PBEsol gives fluorite-type CoSi2 (Fm-3m) an average volume per atom of 12.5 Å3/atom. As measured, CoSi2 (Fm-3m) has a volume of 12.87 Å³/atom (diffraction). LDA predicts that trigonal ordered Nb<sub>0.5</sub>Ta<sub>0.5</sub>S<sub>1.5</sub>Se<sub>0.5</sub> (P3m1, #156) has an average volume per atom of 18.5 Å3/atom. r2SCAN+D3(BJ)-ATM+SOC gives tetragonal ordered Cs<sub>0.25</sub>K<sub>0.25</sub>Rb<sub>0.5</sub>MgP (I4mm, #107) an average volume per atom of 26.4 Å3/atom. WC predicts that cubic Hf1 Sc1 Zn2 (Fm-3m, #225) has an average volume per atom of 17.6 Å3/atom. HSE06 predicts that FePd3 (I4/mmm) has an average volume per atom of 14.5 Å3/atom. PBEsol0 predicts that rhombohedral C2 K2 Mg1 O6 (R-3m, #166) has an average volume per atom of 11.8 Å3/atom. LDA gives orthorhombic K2 Pt3 Se4 (Fmmm, #69) (remark: doubtful: it relaxed to a cell whose proportions differ from the given one's by over 8%) an average volume per atom of 23.8 Å3/atom. WC gives tetragonal Au1 Mg1 Se4 Zn2 (I-42m, #121) an average volume per atom of 23.9 Å3/atom.